Simulation summary

Calculations on tetragonal GdBi2O4Cl (space group P4/mmm) with r²SCAN yield an atomic volume of 17.0 Å³/atom. As measured, it has a volume of 16.75 Å³/atom (diffraction).
With r2SCAN+rVV10, we obtain for Sr4Ru2CoNiSi4 (space group P1) an atomic volume of 23.7 Å³/atom.
With r2SCAN+D3(BJ), we obtain for monoclinic AuCl3 (auric chloride) (space group P2_1/c) (at 8 GPa) an atomic volume of 20.2 Å³/atom. Experimentally, AuCl3 (P21/c) at ambient pressure has a volume of 26.81 Å³/atom (diffraction).
With SevenNet-l3i5 (machine-learned potential), we obtain for hexagonal CaYSe2 (space group P6_3/mmc) an atomic volume of 25.4 Å³/atom.
Calculations on FeAl2 (space group Fddd) with GGA-PBEsol yield an atomic volume of 12.6 Å³/atom.
Calculations on rhombohedral ZrV2NiSi2 (space group R-3m) with SevenNet-l3i5 (machine-learned potential) (remark: doubtful: it relaxed to a cell whose proportions differ from the given one's by over 8%) yield an atomic volume of 16.3 Å³/atom.
Calculations on rhombohedral V3Cr3RhGa (space group R3) with r²SCAN (remark: doubtful: a missing or small moment may come from starting with too little spin, or none) yield an atomic volume of 12.7 Å³/atom.
Calculations on W2TiMoTe8 (space group P3m1) (+1.6% uniaxial strain along [1-100]) with rev-vdW-DF2 yield an atomic volume of 26.0 Å³/atom.
Calculations on rhombohedral K2Li2SrP2 (space group R-3m) (-3% biaxial strain in the (0001) plane) with PET-MAD-S 1.6 (machine-learned potential) yield an atomic volume of 30.2 Å³/atom.
With rVV10, we obtain for triclinic C9H5N (space group P-1) an atomic volume of 10.8 Å³/atom. In experiments on it, the volume is 11.57 Å³/atom (173 K, diffraction).
Calculations on tetragonal MoRh8 (space group I4/mmm) (-2% biaxial strain in the (001) plane) with GGA-PBEsol yield an atomic volume of 13.5 Å³/atom.
With r2SCAN+D3(BJ)+SOC, we obtain for UBC (space group Cmcm) (+2.4% biaxial strain in the (001) plane) an atomic volume of 12.0 Å³/atom.
With GGA-PBEsol, we obtain for trigonal ordered Hf0.5Ti1.5SiC3 (space group P3m1) an atomic volume of 12.5 Å³/atom.
Calculations on cubic Pd3In (space group Fm-3m) with r²SCAN yield an atomic volume of 16.1 Å³/atom.
Calculations on hexagonal ZrNi2Ge (space group P6_3/mmc) with GGA-PBEsol yield an atomic volume of 14.0 Å³/atom.
Calculations on C9Fe3O9Te2 (space group P-1) with rVV10 yield an atomic volume of 16.6 Å³/atom. In experiments on it, the volume is 17.23 Å³/atom (diffraction).
Calculations on orthorhombic Hf3ScGe4Sb4 (space group Amm2) with GGA-PBEsol yield an atomic volume of 20.3 Å³/atom.
Calculations on LaN2 (space group Fm-3m) with MACE-MPA-0 (machine-learned potential) yield an atomic volume of 16.6 Å³/atom.
With PET-OMat-S (machine-learned potential), we obtain for tetragonal Sc4Bi2PSe (space group P4/mmm) an atomic volume of 23.7 Å³/atom.
With rVV10, we obtain for C4H5N3O2 (space group P1) (at 6 GPa) an atomic volume of 7.7 Å³/atom. Measurements on C4H5N3O2 (P1) at ambient pressure find a volume of 9.69 Å³/atom (105 K, diffraction).
With SevenNet-l3i5 (machine-learned potential), we obtain for hexagonal PbGeTeO6 (space group P-6c2) an atomic volume of 14.3 Å³/atom.
With BEEF-vdW, we obtain for CoCuIn (space group I4mm) (at 8 GPa) an atomic volume of 13.8 Å³/atom.
Calculations on orthorhombic Sr4Ag3Sn (space group Pmm2) (+2% biaxial strain in the (001) plane) with GGA-PBEsol yield an atomic volume of 32.0 Å³/atom.
With optB88-vdW, we obtain for tetragonal ordered In0.5Ga0.5As0.5Sb0.5 (space group P4/mmm) (at 0.5 GPa) an atomic volume of 25.0 Å³/atom.